Computed values

Ni2In3 (P-3m1)
functional: DFT (r2SCAN)
lattice parameter along the a axis: 4.375 Å
unit cell dimension c: 5.306 Å
D_calc: 8.718 g/cc
mean nearest-neighbor separation: 2.627 Å
In–neighbour distance averaged over the 6 closest atoms: 2.719 Å
experiment: a = 4.387, c = 5.295 Å (diffraction)

LaRuGe (P4/nmm)
functional: DFT (r2SCAN)
lattice parameter along the a axis: 4.339 Å
unit cell dimension c: 7.077 Å
D_calc: 7.793 g/cc
mean nearest-neighbor separation: 2.703 Å
Ru–neighbour distance averaged over the 4 closest atoms: 2.518 Å

V2MnAl (P42/mmc)
functional: DFT (r2SCAN)
lattice parameter along the a axis: 4.635 Å
unit cell dimension c: 4.705 Å
D_calc: 6.041 g/cc
mean nearest-neighbor separation: 2.394 Å
Mn–neighbour distance averaged over the 14 closest atoms: 2.705 Å

Ag2PbS3 (Cmc21)
functional: DFT-PBEsol
lattice parameter along the a axis: 12.36 Å
unit-cell parameter b: 7.078 Å
unit cell dimension c: 6.728 Å
D_calc: 5.857 g/cc
mean nearest-neighbor separation: 2.486 Å
S–neighbour distance averaged over the 4 closest atoms: 2.517 Å

ThSnS3 (P21/m)
functional: hybrid DFT (HSE06)
lattice parameter along the a axis: 8.025 Å
unit-cell parameter b: 3.990 Å
unit cell dimension c: 8.506 Å
D_calc: 5.913 g/cc
mean nearest-neighbor separation: 2.732 Å
β angle of the conventional unit cell: 112.8 deg

2H-ScCuO2 (P63/mmc)
functional: DFT (r2SCAN)
lattice parameter along the a axis: 3.225 Å
unit cell dimension c: 11.39 Å
D_calc: 4.548 g/cc
mean nearest-neighbor separation: 1.902 Å
Sc–neighbour distance averaged over the 6 closest atoms: 2.123 Å
experiment: a = 3.218, c = 11.405 Å (250 K, diffraction)

2H-carborundum (P63mc)
functional: DFT (r2SCAN)
lattice parameter along the a axis: 3.074 Å
unit cell dimension c: 5.047 Å
D_calc: 3.223 g/cc
mean nearest-neighbor separation: 1.882 Å
Si–neighbour distance averaged over the 4 closest atoms: 1.886 Å
experiment: a = 3.081, c = 5.039 Å (α, wurtzite), density = 3.18 g/cm³ (α (2H), single crystal, whiskers)

Al2SeSCl2 (Pm)
functional: HSE06+D3
lattice parameter along the a axis: 6.402 Å
unit-cell parameter b: 3.701 Å
unit cell dimension c: 6.406 Å
D_calc: 2.581 g/cc
mean nearest-neighbor separation: 2.171 Å
β angle of the conventional unit cell: 90.00 deg

Ta4CuGa (I422)
functional: DFT (r2SCAN)
lattice parameter along the a axis: 6.258 Å
unit cell dimension c: 5.016 Å
D_calc: 14.49 g/cc
mean nearest-neighbor separation: 2.620 Å
Cu–neighbour distance averaged over the 10 closest atoms: 2.643 Å

ordered In0.5Ga0.5P0.5Sb0.5 (P2221)
functional: DFT (r2SCAN)
lattice parameter along the a axis: 6.016 Å
unit-cell parameter b: 6.037 Å
unit cell dimension c: 5.982 Å
D_calc: 5.156 g/cc
mean nearest-neighbor separation: 2.529 Å
P–neighbour distance averaged over the 4 closest atoms: 2.519 Å

PdZnO2 (R-3m)
functional: DFT (r2SCAN)
lattice parameter along the a axis: 2.970 Å
unit cell dimension c: 18.14 Å
D_calc: 7.327 g/cc
mean nearest-neighbor separation: 1.954 Å
Pd–neighbour distance averaged over the 2 closest atoms: 1.927 Å

magnesium carbodiimide (MgCN2) (R-3m)
functional: hybrid DFT (HSE06)
lattice parameter along the a axis: 3.270 Å
unit cell dimension c: 14.10 Å
D_calc: 2.454 g/cc
mean nearest-neighbor separation: 1.466 Å
Mg–neighbour distance averaged over the 6 closest atoms: 2.200 Å
experiment: a = 3.273, c = 14.128 Å (powder X-ray diffraction)

Cr3Si-type trimolybdenum silicide
functional: DFT (r2SCAN)
lattice parameter along the a axis: 4.885 Å
D_calc: 9.001 g/cc
mean nearest-neighbor separation: 2.515 Å
Si–neighbour distance averaged over the 12 closest atoms: 2.731 Å
experiment: a = 4.89 Å, density = 8.9 g/cm³ (A15)

NbRu2Al (P4/mmm)
functional: DFT (r2SCAN)
lattice parameter along the a axis: 4.306 Å
unit cell dimension c: 3.138 Å
D_calc: 9.188 g/cc
mean nearest-neighbor separation: 2.664 Å
Al–neighbour distance averaged over the 8 closest atoms: 2.664 Å

GaAlSeS, sheet
functional: HSE06+D3
lattice parameter along the a axis: 3.665 Å
mean nearest-neighbor separation: 2.386 Å
distance between the outermost atomic planes: 4.686 Å

Pb2Sb2O4ICl (Amm2)
functional: hybrid DFT (HSE06)
lattice parameter along the a axis: 5.480 Å
unit-cell parameter b: 5.740 Å
unit cell dimension c: 13.44 Å
D_calc: 6.947 g/cc
mean nearest-neighbor separation: 2.416 Å
Pb–neighbour distance averaged over the 4 closest atoms: 2.544 Å

SnAt2, freestanding sheet
functional: r2SCAN+rVV10
lattice parameter along the a axis: 4.535 Å
mean nearest-neighbor separation: 3.263 Å
distance between the outermost atomic planes: 3.895 Å

HfNb2N (P4/nmm)
functional: DFT (r2SCAN)
lattice parameter along the a axis: 3.277 Å
unit cell dimension c: 11.24 Å
D_calc: 10.40 g/cc
mean nearest-neighbor separation: 2.328 Å
Hf–neighbour distance averaged over the 5 closest atoms: 2.290 Å

ZrPdPtSi2 (I-4m2)
functional: DFT (r2SCAN)
lattice parameter along the a axis: 3.977 Å
unit cell dimension c: 10.09 Å
D_calc: 9.342 g/cc
mean nearest-neighbor separation: 2.484 Å
Si–neighbour distance averaged over the 5 closest atoms: 2.394 Å

Y3PdZn2 (P4/mmm)
functional: DFT (r2SCAN)
lattice parameter along the a axis: 3.546 Å
unit cell dimension c: 10.58 Å
D_calc: 6.292 g/cc
mean nearest-neighbor separation: 3.049 Å
Pd–neighbour distance averaged over the 8 closest atoms: 3.037 Å

B2 IrAl
functional: DFT (r2SCAN)
lattice parameter along the a axis: 2.994 Å
D_calc: 13.56 g/cc
mean nearest-neighbor separation: 2.593 Å
Ir–neighbour distance averaged over the 8 closest atoms: 2.593 Å
experiment: a = 2.983 Å (powder), density = 13.709 g/cm³ (X-ray)

RhZn2Ga (P21/m)
functional: DFT (r2SCAN)
lattice parameter along the a axis: 5.201 Å
unit-cell parameter b: 4.136 Å
unit cell dimension c: 5.309 Å
D_calc: 8.959 g/cc
mean nearest-neighbor separation: 2.498 Å
β angle of the conventional unit cell: 99.97 deg

PbSnSe2, freestanding sheet
functional: r2SCAN+rVV10
lattice parameter along the a axis: 3.956 Å
mean nearest-neighbor separation: 2.755 Å
distance between the outermost atomic planes: 6.187 Å

ZrHf2Se (Cmcm)
functional: DFT (r2SCAN)
lattice parameter along the a axis: 3.645 Å
unit-cell parameter b: 10.26 Å
unit cell dimension c: 8.662 Å
D_calc: 10.81 g/cc
mean nearest-neighbor separation: 2.766 Å
Hf–neighbour distance averaged over the 10 closest atoms: 3.025 Å